Simulation summary

formula	space group	system	theory	remark	result	expt.
Ca2CrN3	P-1, #2	Sc substitutional on Ca (site 1 of 2), 1 in 12	GGA-PBEsol	doubtful	computed largest eigenvalue gap in the neighborhood of the Fermi level 0.706 eV	-
RbScGeBr6	P312	-	DD-RSH-CAM	-	computed largest eigenvalue gap in the neighborhood of the Fermi level 5.415 eV; computed ε(lowest unoccupied) − ε(highest occupied) 5.415 eV	-
calcium orthostannate	Pbam, #55	Bi substitutional on Ca, 1 in 8	PBEsol+D3(BJ)	-	computed largest eigenvalue gap in the neighborhood of the Fermi level 2.424 eV; computed ε(lowest unoccupied) − ε(highest occupied) 0.000 eV	undoped Ca2SnO4 (Pbam): band gap 5.05 eV
zinc molybdate	C2/m, #12	-	HSE	-	computed largest eigenvalue gap in the neighborhood of the Fermi level 5.145 eV; computed ε(lowest unoccupied) − ε(highest occupied) 5.145 eV	ZnMoO4 (P2/c): band gap 3.17 eV (powder, diffuse reflectance)
Cs2AgAuTe2	P-6m2	K substituting for Cs, 1 in 8	HSE	-	computed largest eigenvalue gap in the neighborhood of the Fermi level 0.224 eV; computed ε(lowest unoccupied) − ε(highest occupied) 0.224 eV	-
K4Cu2AsSb	Amm2, #38	Ge substitutional on As, 1 in 4	HSE	-	computed largest eigenvalue gap in the neighborhood of the Fermi level 0.318 eV; computed ε(lowest unoccupied) − ε(highest occupied) 0.300 eV; total spin magnetic moment of the cell 1 μ_B; maximum atom-resolved spin moment 0.208 μ_B	-
lanthanum indate	P2_1/m, #11	neutral vacancy on the O sublattice (site 1 of 3), 30-atom cell	HISS	-	computed largest eigenvalue gap in the neighborhood of the Fermi level 2.927 eV; computed ε(lowest unoccupied) − ε(highest occupied) 2.927 eV	-
Ba2Lu2O5	P4/mmm, #123	Zr substitutional on Lu, 1 in 8	HSE	-	computed largest eigenvalue gap in the neighborhood of the Fermi level 2.493 eV; computed ε(lowest unoccupied) − ε(highest occupied) 0.644 eV; total spin magnetic moment of the cell 1 μ_B; maximum atom-resolved spin moment 0.053 μ_B	-
mercury telluride	P3_221, #154	Ca substitutional on Hg, 1 in 12	BEEF-vdW	-	computed largest eigenvalue gap in the neighborhood of the Fermi level 0.612 eV; computed ε(lowest unoccupied) − ε(highest occupied) 0.612 eV	undoped HgTe (phase not stated): band gap 0.0 eV (zero-gap material)
Sr2CoReO6	P21/c	-	HSE	not the ground state; doubtful	computed largest eigenvalue gap in the neighborhood of the Fermi level 0.710 eV; computed ε(lowest unoccupied) − ε(highest occupied) 0.710 eV; maximum atom-resolved spin moment 2.713 μ_B	-
Ag2InAlTe4	I-4	-	LC-ωPBE	-	computed largest eigenvalue gap in the neighborhood of the Fermi level 6.426 eV; computed ε(lowest unoccupied) − ε(highest occupied) 6.426 eV	-
HfTi2SiO8	P2, #3	Se substitutional on O (next to 1 Si), 1 in 16	HSE	-	computed largest eigenvalue gap in the neighborhood of the Fermi level 3.104 eV; computed ε(lowest unoccupied) − ε(highest occupied) 3.104 eV	-
YSc5InN7	Cm, #8	-	LDA	-	computed largest eigenvalue gap in the neighborhood of the Fermi level 0.492 eV; computed ε(lowest unoccupied) − ε(highest occupied) 0.492 eV	-
nickel dicyanamide	P4_2/mnm, #136	Ga substitutional on C, 1 in 16	HSE	-	computed largest eigenvalue gap in the neighborhood of the Fermi level 2.560 eV; computed ε(lowest unoccupied) − ε(highest occupied) 2.560 eV; total spin magnetic moment of the cell 7 μ_B; maximum atom-resolved spin moment 1.756 μ_B	-
Mg2Cd4Se5Te	P3m1, #156	Be substitutional on Mg (next to 3 Se and 1 Te), 1 in 8	HSE	-	computed largest eigenvalue gap in the neighborhood of the Fermi level 1.139 eV; computed ε(lowest unoccupied) − ε(highest occupied) 1.139 eV	-
InSeS	P21/c	-	r2SCAN+D3(BJ)-ATM	-	computed largest eigenvalue gap in the neighborhood of the Fermi level 1.642 eV; computed ε(lowest unoccupied) − ε(highest occupied) 1.642 eV	-
Ca4IrO6	R-3c, #167	F substitutional on O, 1 in 24	HSE	-	computed largest eigenvalue gap in the neighborhood of the Fermi level 2.628 eV; computed ε(lowest unoccupied) − ε(highest occupied) 0.548 eV; total spin magnetic moment of the cell 3 μ_B; maximum atom-resolved spin moment 0.573 μ_B	-
Ag3CuIn4Te8	P-4, #81	Zr substitutional on In (site 2 of 3), 1 in 8	HSE	-	computed largest eigenvalue gap in the neighborhood of the Fermi level 0.632 eV; computed ε(lowest unoccupied) − ε(highest occupied) 0.461 eV; total spin magnetic moment of the cell 1 μ_B; maximum atom-resolved spin moment 0.636 μ_B	-
KNaLi2S2	P4mm, #99	neutral K on the Na site, 24-atom cell	HSE	-	computed largest eigenvalue gap in the neighborhood of the Fermi level 3.864 eV; computed ε(lowest unoccupied) − ε(highest occupied) 3.864 eV	-
BeCdGe2As4	I-4	Ga substituting for Ge (site 1 of 2), 1 in 10	r²SCAN	-	computed largest eigenvalue gap in the neighborhood of the Fermi level 0.718 eV; computed ε(lowest unoccupied) − ε(highest occupied) 0.000 eV	-
SrYCuSe3	Cmcm	Pd substituting for Cu, 16.7% Pd	HSE	-	computed largest eigenvalue gap in the neighborhood of the Fermi level 1.732 eV; computed ε(lowest unoccupied) − ε(highest occupied) 0.000 eV	-
CZTS	I-42m, #121	-	HSE12s	-	computed largest eigenvalue gap in the neighborhood of the Fermi level 1.543 eV; computed ε(lowest unoccupied) − ε(highest occupied) 1.543 eV	-
ScIn3S6	R3, #146	Ti substitutional on In (site 1 of 3), 1 in 12	TASK	-	computed largest eigenvalue gap in the neighborhood of the Fermi level 1.515 eV; computed ε(lowest unoccupied) − ε(highest occupied) 0.370 eV	-
Sc4CdZnO8	F-43m, #216	neutral vacancy on the Sc sublattice, 28-atom cell	N12-SX	-	computed largest eigenvalue gap in the neighborhood of the Fermi level 2.826 eV; computed ε(lowest unoccupied) − ε(highest occupied) 0.059 eV; total spin magnetic moment of the cell 3 μ_B; maximum atom-resolved spin moment 0.558 μ_B	-
CuAlSSe	I2_12_12_1, #24	Zn substitutional on Al, 25% Zn	MS0	-	computed largest eigenvalue gap in the neighborhood of the Fermi level 1.941 eV; computed ε(lowest unoccupied) − ε(highest occupied) 0.000 eV	-
CsMg2Zn2As3	Pmmm	Au substituting for Zn, 1 in 8	HSE	-	computed largest eigenvalue gap in the neighborhood of the Fermi level 1.398 eV; computed ε(lowest unoccupied) − ε(highest occupied) 0.000 eV	-
In5Ga3PAs7	Pmm2	Si substituting for Ga (next to 3 As and 1 P), 1 in 6	HSE	-	computed largest eigenvalue gap in the neighborhood of the Fermi level 0.444 eV; computed ε(lowest unoccupied) − ε(highest occupied) 0.000 eV	-
wurtzite-stannite Cu2HgSiSe4	-	-	M05-2X	-	computed largest eigenvalue gap in the neighborhood of the Fermi level 3.673 eV; computed ε(lowest unoccupied) − ε(highest occupied) 3.673 eV	-
magnesium hexafluorotitanate	Fm-3m, #225	In substitutional on Mg, 1 in 4	GGA-PBEsol	-	computed largest eigenvalue gap in the neighborhood of the Fermi level 4.429 eV; computed ε(lowest unoccupied) − ε(highest occupied) 0.000 eV	-
NaGaTe2	I-42d	Bi substituting for Te, 1 in 16	DD-RSH-CAM	doubtful	computed largest eigenvalue gap in the neighborhood of the Fermi level 1.298 eV	-
sodium yttrium pyrophosphate	P2_1, #4	Zn substitutional on Na, 1 in 4	DD-r2SCANH	-	computed largest eigenvalue gap in the neighborhood of the Fermi level 4.194 eV; computed ε(lowest unoccupied) − ε(highest occupied) 3.921 eV; total spin magnetic moment of the cell 1 μ_B; maximum atom-resolved spin moment 0.314 μ_B	-
chalcopyrite magnesium germanium phosphide	-	F substitutional on P, 1 in 20	GGA-PBEsol	-	computed largest eigenvalue gap in the neighborhood of the Fermi level 0.820 eV; computed ε(lowest unoccupied) − ε(highest occupied) 0.820 eV	undoped MgGeP2 (sphalerite, F-43m): band gap 2.0 eV